First-principles data

Within r2SCAN+rVV10, SnC2N2Se2 [P-1] (pressurized to 3 GPa) is found to have an a-axis length of 4.638 Å, a b-axis length of 5.733 Å, a unit cell dimension c of 10.00 Å, a theoretical density of 4.213 g/cm³, a ⟨d_NN⟩ of 1.493 Å and a smallest first-neighbour distance of tin of 2.207 Å.
Within r²SCAN, Sn2AuSr [Cmcm] is found to have an a-axis length of 4.708 Å, a b-axis length of 20.29 Å, a unit cell dimension c of 4.636 Å, a theoretical density of 7.827 g/cm³, a ⟨d_NN⟩ of 2.930 Å and a smallest first-neighbour distance of gold of 2.675 Å.
CuInO [Cmme] (pressurized to 7.5 GPa) was studied in GGA-PBEsol, where its a-axis length equals 6.030 Å, its b-axis length equals 8.841 Å, its unit cell dimension c equals 3.202 Å, its theoretical density equals 7.563 g/cm³, its ⟨d_NN⟩ equals 1.985 Å and its smallest first-neighbour distance of oxygen equals 1.840 Å.
In experiments on AgGdSe2 (tetragonal, AgYbS2 type, I41md), the density is 7.03 g/cm³ (X-ray). AgGdSe2 [I41md] was studied in GGA-PBEsol, where its a-axis length equals 5.627 Å, its unit cell dimension c equals 12.18 Å, its theoretical density equals 7.286 g/cm³, its ⟨d_NN⟩ equals 2.773 Å, its smallest first-neighbour distance of silver equals 2.728 Å and its maximum distance from Ag to its first-shell neighbors equals 2.890 Å.
As measured, Mg2PN3 (Cmc21) has a = 9.705 Å (powder X-ray diffraction, on the paper's own axes). Mg2PN3 [Cmc21] (+1.2% biaxial strain in the (100) plane) was studied in HSE06, where its a-axis length equals 9.627 Å, its b-axis length equals 5.709 Å, its unit cell dimension c equals 4.749 Å, its theoretical density equals 3.095 g/cm³, its ⟨d_NN⟩ equals 1.776 Å and its smallest first-neighbour distance of nitrogen equals 1.613 Å.
TaNb2VN4 [Pmm2] was studied in r²SCAN, where its a-axis length equals 2.909 Å, its b-axis length equals 5.654 Å, its unit cell dimension c equals 5.020 Å, its theoretical density equals 9.526 g/cm³, its ⟨d_NN⟩ equals 2.172 Å and its smallest first-neighbour distance of tantalum equals 2.161 Å.
Cr3Pb2As2O2 [I-4m2] ((001)-plane biaxial strain: -3%) was studied in GGA-PBEsol, where its a-axis length equals 3.797 Å, its unit cell dimension c equals 20.93 Å, its theoretical density equals 8.276 g/cm³, its ⟨d_NN⟩ equals 2.296 Å, its smallest first-neighbour distance of lead equals 2.534 Å and its maximum distance from Pb to its first-shell neighbors equals 3.021 Å.
ScIn2AlN4 [I4/mmm] was studied in r²SCAN, where its a-axis length equals 4.531 Å, its unit cell dimension c equals 8.903 Å, its theoretical density equals 6.498 g/cm³ and its ⟨d_NN⟩ equals 2.164 Å.
Experimentally, unstrained CuScO2 (delafossite, 2H, P63/mmc) has a = 3.223, c = 11.413 Å. Within HSE06, 2H-CuScO2 (ε_[0001] = +1.5%, uniaxial) is found to have an a-axis length of 3.215 Å, a unit cell dimension c of 11.57 Å, a theoretical density of 4.505 g/cm³, a ⟨d_NN⟩ of 1.924 Å, a smallest first-neighbour distance of copper of 1.856 Å and a maximum distance from Cu to its first-shell neighbors of 1.856 Å.
Within r²SCAN, BiHfCa2O6 [R3] (ε_[1-100] = +1%, uniaxial) is found to have an a-axis length of 5.782 Å, a unit cell dimension c of 14.64 Å, a theoretical density of 6.670 g/cm³, a ⟨d_NN⟩ of 2.143 Å, a smallest first-neighbour distance of calcium of 2.320 Å and a maximum distance from Ca to its first-shell neighbors of 2.481 Å.
When In6S7 (P21/m) is measured, a = 9.09, b = 3.887 Å (crystal structure determination, on the paper's own axes). Within r²SCAN, In6S7 [P21/m] ((010)-plane biaxial strain: -2.25%) is found to have an a-axis length of 8.962 Å, a b-axis length of 3.970 Å, a unit cell dimension c of 16.98 Å, a theoretical density of 5.132 g/cm³, a ⟨d_NN⟩ of 2.588 Å and a smallest first-neighbour distance of indium of 2.509 Å.
In the lab, SnCoRhMn (F-43m) shows a = 6.149 Å (powder XRD). quaternary Heusler SnCoRhMn was studied in r²SCAN, where its a-axis length equals 6.144 Å, its theoretical density equals 9.608 g/cm³ and its ⟨d_NN⟩ equals 2.660 Å.
Within PBE+U, KCo2F5 [Imma] is found to have an a-axis length of 6.153 Å, a b-axis length of 7.423 Å and a unit cell dimension c of 10.69 Å.
CoNi2Zn [P4/mmm] was studied in GGA-PBEsol, where its a-axis length equals 2.520 Å, its unit cell dimension c equals 6.896 Å, its theoretical density equals 9.162 g/cm³ and its ⟨d_NN⟩ equals 2.453 Å.
Ir3B2 [Imma] was studied in r²SCAN, where its a-axis length equals 2.839 Å, its b-axis length equals 5.723 Å, its unit cell dimension c equals 14.52 Å, its theoretical density equals 16.85 g/cm³ and its ⟨d_NN⟩ equals 2.115 Å.
Within r²SCAN, a sheet of GeBiGaTe4 is found to have an a-axis length of 4.207 Å, a ⟨d_NN⟩ of 2.918 Å and a vertical distance between the top and bottom atoms of 10.59 Å.
Within r²SCAN, AlIn2Sb3 [I4/mmm] (ε_[110] = +3%, uniaxial) is found to have an a-axis length of 4.275 Å, a unit cell dimension c of 17.83 Å, a theoretical density of 6.341 g/cm³, a ⟨d_NN⟩ of 2.905 Å, a smallest first-neighbour distance of indium of 2.974 Å and a maximum distance from In to its first-shell neighbors of 3.081 Å.
Within HSE06, ordered Mg0.25Cd0.75S0.75Se0.25 [Pmmm] ((100)-plane biaxial strain: +0.75%) is found to have an a-axis length of 3.840 Å, a b-axis length of 5.502 Å, a unit cell dimension c of 7.785 Å, a theoretical density of 5.418 g/cm³, a ⟨d_NN⟩ of 2.710 Å and a smallest first-neighbour distance of sulfur of 2.696 Å.
Within GGA-PBEsol, ordered SnS0.4Se0.4Te0.2 [R3m] (pressurized to 2 GPa) is found to have an a-axis length of 4.157 Å, a unit cell dimension c of 50.57 Å, a theoretical density of 6.209 g/cm³, a ⟨d_NN⟩ of 2.910 Å, a maximum distance from Sn to its first-shell neighbors of 3.082 Å and a relative change in volume ΔV/V_0 of -3.304 %.
Cu9NiPt2 [Cmmm] was studied in r²SCAN, where its a-axis length equals 5.156 Å, its b-axis length equals 15.47 Å, its unit cell dimension c equals 3.632 Å, its theoretical density equals 11.70 g/cm³, its ⟨d_NN⟩ equals 2.524 Å and its smallest first-neighbour distance of copper equals 2.470 Å.
Within rev-vdW-DF2, Sn4Zn3GeO8 [Pm] (pressurized to 3 GPa) is found to have an a-axis length of 6.111 Å, a b-axis length of 3.362 Å, a unit cell dimension c of 11.83 Å, a theoretical density of 5.961 g/cm³, a ⟨d_NN⟩ of 2.034 Å and a mean first-shell distance ⟨R⟩ for the Zn site of 2.039 Å.
Experimentally, C8H5NiS5 (P21) has a = 5.918, b = 7.933, c = 11.732 Å (293 K, X-ray diffraction, on the paper's own axes). Within r2SCAN+D3(BJ), C8H5NiS5 [P21] (pressurized to 6 GPa) is found to have an a-axis length of 5.374 Å, a b-axis length of 7.162 Å, a unit cell dimension c of 11.01 Å, a theoretical density of 2.520 g/cm³, a ⟨d_NN⟩ of 1.351 Å and a smallest first-neighbour distance of nickel of 2.035 Å.
Ga2Fe5Si [I4/mmm] ((001)-plane biaxial strain: -1.5%) was studied in GGA-PBEsol, where its a-axis length equals 3.875 Å, its unit cell dimension c equals 11.48 Å, its theoretical density equals 8.606 g/cm³, its ⟨d_NN⟩ equals 2.382 Å, its smallest first-neighbour distance of silicon equals 2.358 Å and its maximum distance from Si to its first-shell neighbors equals 2.358 Å.
Within r²SCAN, Ga3PAsSb [P3m1] (ε_[0001] = +2%, uniaxial) is found to have an a-axis length of 4.056 Å, a unit cell dimension c of 40.73 Å, a theoretical density of 5.000 g/cm³, a ⟨d_NN⟩ of 2.459 Å, a smallest first-neighbour distance of gallium of 2.376 Å and a maximum distance from Ga to its first-shell neighbors of 2.689 Å.